BaSr(SeO4)2 (R-3)
functional: r²SCAN
remark: without LO-TO splitting
top zone-centre optical mode: 893 cm⁻¹

gamma-MnS
functional: r²SCAN
remark: without LO-TO splitting
top zone-centre optical mode: 304 cm⁻¹
experimental value: MnS (rock salt, Fm-3m): highest zone-centre phonon 185 cm⁻¹ (infrared reflectance)

zirconium oxide (Zr3O2) (R-3c)
functional: r²SCAN
cell volume per atom: 14.4 Å3/atom

orthorhombic OsB2 (Pmmn)
functional: r²SCAN with spin–orbit coupling
remark: The undoped crystal's own electrons and holes change the coefficient by 10 μV/K or more up to 10²¹ per cm³ at 300 K, up to 10²¹ at 600 K and up to 10²¹ at 900 K, and the second set's often at heavier doping and lower temperature too. Those values, of which some even have their sign reversed, hang on the overlap, and on giving electrons and holes the same relaxation time. r2SCAN can close a real gap. HSE06 gives these bands no gap
Sa (undoped, 300 K): -1 μV K⁻¹
Sa (undoped, 600 K): -2 μV K⁻¹
Sa (undoped, 900 K): -2 μV K⁻¹
undoped b-axis Seebeck coefficient at 300 K: 2 μV K⁻¹
undoped b-axis Seebeck coefficient at 600 K: 3 μV K⁻¹
undoped b-axis Seebeck coefficient at 900 K: 3 μV K⁻¹

Sr2FeO3Br (P4/nmm)
functional: r²SCAN+U+rVV10
phonon cut-off frequency ν_max: 691 cm⁻¹
highest long-wavelength LO phonon frequency ωLO: 686 cm⁻¹
arithmetic mean of the phonon frequencies: 253 cm⁻¹
Debye temperature from the mean phonon frequency: 486 K
widest phononic band gap: 36 cm⁻¹
vibrational zero-point energy: 47.1 meV per atom

triclinic CuWO4, 300 K
functional: r²SCAN
median group velocity of heat-carrying phonons along the direction of highest thermal conductivity: 2.1 km/s
τ_median of heat carriers along the axis of largest κ: 11 ps

BaCaAl4O8 (Imm2)
functional: r²SCAN
calculated electronic band gap: 5.35 eV

cesium palladium arsenide (Cs2PdAs2) (Cmcm), n-type carriers
functional: r²SCAN with spin–orbit coupling
remark: The undoped crystal's own electrons and holes change the coefficient by 10 μV/K or more up to 10¹⁹ per cm³ at 900 K, and the second set's often at heavier doping and lower temperature too. Those values hang on the gap, and on giving electrons and holes the same relaxation time. r2SCAN usually makes a gap too narrow. HSE06 gives these bands a gap of 1.40 eV
peak relaxation-time-normalized power factor at 300 K: 16 ×10¹⁰ W/(m K² s)
peak relaxation-time-normalized power factor at 600 K: 33 ×10¹⁰ W/(m K² s)
peak relaxation-time-normalized power factor at 900 K: 45 ×10¹⁰ W/(m K² s)

CsEr2Ag3Te5 (Cmcm), at 300 K
functional: r²SCAN+rVV10
phonon frequency at which cumulative κ_lat reaches 50% of the total: 21 cm⁻¹
phonon frequency at which cumulative κ_lat reaches 90% of the total: 57 cm⁻¹

HoCuPb intermetallic (P63mc), p-type carriers
functional: r²SCAN with spin–orbit coupling
remark: The undoped crystal's own electrons and holes change the coefficient by 10 μV/K or more up to 10²⁰ per cm³ at 300 K, up to 10²⁰ at 600 K and up to 10²¹ at 900 K, and the second set's often at heavier doping and lower temperature too. Those values, of which some even have their sign reversed, hang on the overlap, and on giving electrons and holes the same relaxation time. r2SCAN can close a real gap. In the DFT code and without spin-orbit coupling, HSE06 gives these bands no gap
peak relaxation-time-normalized power factor at 300 K: 0.21 ×10¹⁰ W/(m K² s)
peak relaxation-time-normalized power factor at 600 K: 0.55 ×10¹⁰ W/(m K² s)
peak relaxation-time-normalized power factor at 900 K: 0.67 ×10¹⁰ W/(m K² s)

HgBeS2 (Cm)
functional: r²SCAN
powder d_eff: 23.8 pm/V
max. d_SHG (all polarizations parallel): 46.5 pm/V
Miller's rule coefficient Δ: 0.127 pm/V

Al4B6O15 (R3)
functional: r²SCAN
electron polaron coupling constant α: 1.82
electron-polaron binding energy Eb: 208 meV
m*_pol (electron): 0.87 m_0
Fröhlich coupling constant α for holes: 5.40
mean longitudinal optical phonon energy: 112 meV

KBiTe2 (R-3m), at 300 K
functional: r²SCAN+rVV10
median mean free path of heat carriers: 10 nm
κ-weighted median phonon speed: 1.4 km/s
median τ of heat-carrying phonons: 7.8 ps

ThCu2 intermetallic (P6/mmm)
functional: PBEsol with spin–orbit coupling
ρ (I ∥ a) at 300 K: 29 μΩ-cm
c-axis resistivity at 300 K: 36 μΩ-cm

InAsO3 (R3m)
functional: r²SCAN
remark: signs depend on the cell's orientation
piezoelectric matrix element e15 (stress-charge form): -0.46 C m⁻²
piezoelectric matrix element e22 (stress-charge form): 0.58 C m⁻²
piezoelectric matrix element e31 (stress-charge form): -0.43 C m⁻²
piezoelectric matrix element e33 (stress-charge form): -0.12 C m⁻²

barium copper fluoride (BaCu2F8) (C2)
functional: r²SCAN
mean force-constant self-term for Ba: 75 N/m
mean force-constant self-term for Cu: 507 N/m
mean force-constant self-term for F: 136 N/m

clinoenstatite-type MgGeO3
functional: r²SCAN
electronic dielectric constant: 3.17
ionic contribution to the dielectric constant: 4.88
optical index n: 1.78
double refraction: 0.034
reflectivity below the band gap: 0.079
electronic polarizability: 5.44 Å³ per formula unit
experimental value: MgGeO3 (phase not stated): refractive index 1.759 (at 589 nm, greatest principal value)

strontium lanthanum vanadium oxide (SrLaVO4) (I4mm)
functional: r²SCAN+U and HSE06
static relative permittivity: 25.2

indium tin sulfide (In2SnS) (I-42d), 300 K
functional: r²SCAN+rVV10
lattice contribution to the thermal conductivity along a within one grain of size 100 nm: 2.3 W/m·K
b-axis lattice thermal conductivity of a single 100 nm grain: 2.3 W/m·K
phonon thermal conductivity in the c direction inside one 100 nm grain: 2.1 W/m·K

GeSi (P-3m1)
functional: r²SCAN
phonon cut-off frequency ν_max: 490 cm⁻¹
arithmetic mean of the phonon frequencies: 262 cm⁻¹
Debye temperature from the mean phonon frequency: 502 K
widest phononic band gap: 50 cm⁻¹
vibrational zero-point energy: 48.6 meV per atom
specific isochoric heat capacity cv at T = 298 K: 0.425 kJ/(kg K)

Ba5Ru2O9Cl2 (P63/mmc), 300 K
functional: r²SCAN
lattice thermal conductivity along the a axis: 1.3 W/m·K
LTC along the b-axis: 1.3 W/m·K
lattice thermal conductivity κl in the c direction: 0.71 W/m·K

LiZnPO4·H2O (Pna21)
functional: r²SCAN
centre of the most intense infrared absorption band: 1040 cm⁻¹
integrated molar absorption coefficient of the strongest IR band: 907 km/mol
summed IR intensity ΣI_IR: 5901 km/mol
ωLO,max: 3662 cm⁻¹

HfP2S6 (Fdd2), n-type carriers
functional: r²SCAN with spin–orbit coupling
S at carrier concentration 1e+18 cm⁻³ and T = 900 K: -740 μV K⁻¹
S at carrier concentration 1e+19 cm⁻³ and T = 900 K: -542 μV K⁻¹
S at carrier concentration 1e+20 cm⁻³ and T = 900 K: -344 μV K⁻¹
S at carrier concentration 1e+21 cm⁻³ and T = 900 K: -145 μV K⁻¹

Cs2Al2Sb2O7 (P-3m1), at 300 K
functional: r²SCAN
frequency at 50% cumulative lattice thermal conductivity for 100 nm grains: 60 cm⁻¹
frequency at 90% cumulative lattice thermal conductivity for 100 nm grains: 239 cm⁻¹

NaGaSi2O6 clinopyroxene, 600 K
functional: r²SCAN
κ_lat: 3.7 W/m·K
κL (isotopically pure): 3.8 W/m·K
κL at 100 nm grain size: 3.2 W/m·K
lattice thermal diffusivity (D_lat): 1.1 mm²/s
CV: 3.46 MJ/(m³ K)
heat-capacity-weighted anharmonic linewidth (% of frequency): 3.6

NaC2O3N2H3 (P21/m)
functional: r²SCAN
ωLO,max: 3260 cm⁻¹

lead sulfide (Pb6S5) (C2/m)
functional: r²SCAN+rVV10
shortest Pb–S bond length: 2.92 Å

YZnSbO (P4/nmm), at 300 K
functional: r²SCAN
frequency at 50% cumulative lattice thermal conductivity for 100 nm grains: 75 cm⁻¹
frequency at 90% cumulative lattice thermal conductivity for 100 nm grains: 388 cm⁻¹

ordered W0.25Mo0.75Se2 (P-6m2), 300 K
functional: r²SCAN+rVV10
force from third-order IFCs as % of that from second-order IFCs at classical thermal displacements: 12
100 × τ_4ph⁻¹/τ_total⁻¹ for heat-carrying modes: 2
off-diagonal contribution to lattice thermal conductivity in percent: 0.00

ordered inverse spinel Mg2MnO4
functional: r²SCAN+U
vibrational Helmholtz free energy at 50 K: 79 meV per atom
vibrational Helmholtz free energy at 100 K: 78 meV per atom
vibrational Helmholtz free energy at 200 K: 74 meV per atom
vibrational Helmholtz free energy at 298 K: 63 meV per atom
vibrational Helmholtz free energy at 600 K: -3 meV per atom
vibrational Helmholtz free energy at 1000 K: -145 meV per atom

strontium gold sulfide (SrAu2S2) (I41/amd)
functional: r²SCAN+rVV10
one-dimensional rms displacement of Sr atoms at 298 K: 0.128 Å
one-dimensional rms displacement of Au atoms at 298 K: 0.138 Å
one-dimensional rms displacement of S atoms at 298 K: 0.127 Å

iridarsenite (IrAs2) (P21/c), holes
functional: HSE06 with spin–orbit coupling
(S²σ/τ)_max at T = 300 K subject to abs(S) ≥ 100 μV/K: 26 ×10¹⁰ W/(m K² s)